Computed values

* Ti3Nb3Al2C4 (P3m1): GGA-PBE (remark: doubtful: it includes the strain energy of another functional's geometry) ΔHf -0.7 eV atom⁻¹
* Ge₃Si₃N₈ (P6̄), ε_biax = +2.4% in the (0001) plane: GGA-PBEsol εzz (z normal to the (0001) plane) -0.918 %
* rutile TiO2 (P42/mnm): PET-MAD-S 1.6 (machine-learned potential) cell volume per atom 10 Å³/atom [measured: volume 10.40 Å³/atom (diffraction)]
* SnSiO₄ (P2₁/c), ε_biax = +2.4% in the (001) plane: GGA-PBEsol electron effective mass m* 0.27 m_e
* ZrSiO₄ (I4₁md), fixed GeSiO₄ cell: GGA-PBEsol theoretical direct band gap 3.355 eV
* Ge₃Si₅ (Amm2): GGA-PBEsol distance from Ge to its farthest first-shell neighbor 2.434 Å
* In₄Ga₃P₆As (Cm), applied [010]–[100] shear of +3.38%: GGA-PBEsol theoretical direct band gap 0.644 eV
* marcasite-type FeSe₂ (Pnnm): GGA-PBEsol theoretical direct band gap 0.887 eV
* SnSi5Ge6 (C2): GFN1-xTB (tight binding) electron effective mass m* 0.34 m_e
* KNbO3 (P4mm), -0.75% uniaxial strain along [110]: r²SCAN mean ε_trans 0.287 %
* TaO₂F (P4/mmm): SCAN theoretical band gap Eg 1.9 eV [measured: TaO2F (Pm-3m): optical gap 4.1 eV (powder, diffuse reflectance)]
* anatase-type ZrO₂, ε_biax = +1% in the (001) plane: GW (G₀W₀@PBE) theoretical direct band gap 5.768 eV [measured: unstrained ZrO2 (monoclinic, P21/c): smallest direct gap 5.3 eV (electron energy loss spectroscopy)]
* Y₂Te₂S (R3̄m), fixed Bi₂Te₂S cell: PBE+D3(BJ) mean nearest-neighbor separation 2.958 Å, ⟨d⟩ from the Y site to its 6 NNs 2.959 Å
* LiNbO3-type TiFeO₃, +2.4% uniaxial deformation along [0001]: rVV10+U total magnetic moment per atom 0.0 μ_B/atom
* L10 NiPt (P4/mmm): BLYP total magnetic moment per atom 0.6 μ_B/atom [measured: NiPt (disordered, Fm-3m): saturation moment per atom 0.25 μB (disordered, vibrating sample magnetometer)]
* AgAlSb₄O₁₂ (P2/m), applied [100]–[010] shear of +4.5%: PET-OMat-S (machine-learned potential) strain energy per atom 2.805 meV/atom, σ_shear 1.560 GPa
* Hf2SSe3 (P3m1): LDA ΔHf -1.4 eV atom⁻¹
* Pb₃S₂Se (P3̄m1), +0.75% uniaxial deformation along [112̄0]: GGA-PBE theoretical direct band gap 0.225 eV
* CaMgRb₂F₆ (Fm3̄m), +1% uniaxial deformation along [001]: GGA-PBE crystal density 3.604 g/cm^3, mean nearest-neighbor separation 2.264 Å, distance from fluorine to the closest atom in its first coordination shell 2.033 Å, distance from F to its farthest first-shell neighbor 2.291 Å, mean ε_trans -0.220 %
* fluorite MgF₂ (Fm3̄m): GGA-PBE electron effective mass m* 0.49 m_e
* 1T-FeCl₂ (P3̄m1), initial structure: 1T (octahedral): r2SCAN+rVV10 electronic DOS in a window of about ±0.2 eV centered on the Fermi energy 0.696 states/eV per atom, average Fermi velocity 1.687 10⁵ m/s, spin polarization P close to the Fermi level -100 %, maximum site-projected spin moment 3.608 μB [measured: FeCl2 (R-3m): ordered moment 4.2 μB (for Fe, 4.2 K)]
* Zr3TiS8 (P-43m): GGA-PBEsol cell volume per atom 20 Å³/atom
* ReSTe (R3m): PBE+D3(BJ) cell volume per atom 20 Å³/atom [measured: ReSTe (F-43m): volume 21.19 Å³/atom (diffraction)]
* Sb₄P₃As (Amm2), fixed In₄P₃As cell: LDA mean nearest-neighbor separation 2.576 Å, ⟨d⟩ from the Sb site to its 4 NNs 2.712 Å